First-principles data

Bi₂GaZr₃ [Cmcm] by HSEsol => calculated band gap 0.00 eV
Co₄GaSc₅ [P4/mmm], uniaxial strain ∥ [100]: +2.4% by PBEsol+DMFT => largest lasting moment of a d shell in the paramagnet 0.259 μB, largest instantaneous moment of a d shell 1.433 μB, mass enhancement of the quasiparticles 1.443
AuAg4CuSn4 [Pm] by SevenNet-l3i5 (machine-learned potential) => volume 22.0 Å³/atom
germanium(IV) selenide [Fdd2], +2.4% (100) biaxial strain by revM06 => calculated band gap 4.21 eV [expt.: unstrained GeSe2 (amorphous): optical gap 2.2 eV (optical absorption)]
CoNiPd₂Si₄ [Pm] by MACE-MPA-0 (machine-learned potential) => bulk modulus 163 GPa
Nb3Ru3Ga2 [R3m] by optB88-vdW (remark: doubtful: it includes the strain energy of another functional's geometry) => formation energy -0.27 eV/atom
Bi₂GaGe [Fm3̄m] by PBEsol => calculated band gap 0.00 eV
B20 manganese silicide by MACE-MPA-0 (machine-learned potential) => shear modulus (Hill average) 120.1 GPa, Young's modulus (Hill average) 290.9 GPa, elastic constant C11 334.8 GPa, elastic constant C12 84.89 GPa, elastic constant C44 116.9 GPa, Poisson's ratio (Hill average) 0.212 [expt.: C11 320.4 GPa (cubic B20, single crystal, 34 K, resonant ultrasound spectroscopy), C12 85 GPa (B20 cubic, 6.5 K), C44 126.4 GPa (cubic B20, single crystal, 34 K, resonant ultrasound spectroscopy)]
C₈MoNb₄Si₃ [P3m1], +0.8% (0001) biaxial strain by r²SCAN => volume 12.7 Å³/atom
Br₁₀CsP₂Rb₃ [Pmm2], under 1 GPa by HSE06 => calculated band gap 3.09 eV
Cl₆CrMgRb [P312] by M08-HX => magnetic moment 0.33 μB/atom
cubic perovskite BaNpO₃ by HISS => magnetic moment 0.60 μB/atom
NbV4Au5 [P4/mmm] by PBEsol => volume 15.2 Å³/atom
In6WO12 [R-3], +1.2% uniaxial strain along [0001] by PET-OMAD-S (machine-learned potential) => volume 12.4 Å³/atom [expt.: unstrained In6WO12 (R-3): volume 12.19 Å³/atom (diffraction)]
F₆InZn [R3̄], +2.4% strain along the [0001] axis, no transverse cell relaxation by LDA => density of states within about 0.2 eV of the Fermi level 1.368 states/eV per atom
Nb₃Ta₂ [I4/mmm], using the Ta₂Mo₃ cell parameters by PET-OMat-S (machine-learned potential) => elastic constant C44 17.63 GPa, Poisson's ratio (Hill average) 0.448, longitudinal speed of sound in a polycrystal 4.805 km/s, transverse speed of sound in a polycrystal 1.474 km/s, elastic Debye temperature 195.9 K [expt.: unstrained Nb0.6Ta0.4 (alloy, Im-3m): Debye temperature 260 K]
AsLa₂ [I4/mmm] by PBEsol => density of states within about 0.2 eV of the Fermi level 1.294 states/eV per atom
AsO₁₆P₂SbSc₄ [Immm], uniaxial strain ∥ [010]: -2.4% by HSE06 => calculated band gap 2.66 eV
strontium metaplumbate [Imma] by PBEsol => calculated smallest direct gap 0.522 eV [expt.: SrPbO3 (Pnma): band gap 1.76 eV (optical)]
Ag₅MgSr [I4̄m2], -1% (001) biaxial strain by PBEsol => volume 19.7 Å³/atom
AsKMn [P4/nmm], under 4.5 GPa by LDA => magnetic moment 0.46 μB/atom
Ag₂CuFeO₄ [P2/m] by r²SCAN (remark: doubtful: it includes the strain energy of another functional's geometry) => formation energy -0.80 eV/atom
BaGe6 [Cmcm] by PBEsol => formation energy -0.21 eV/atom
Hf₂Si₄TaW₄Zr [Amm2] by optB86b-vdW (remark: doubtful: it includes the strain energy of another functional's geometry) => formation energy -0.39 eV/atom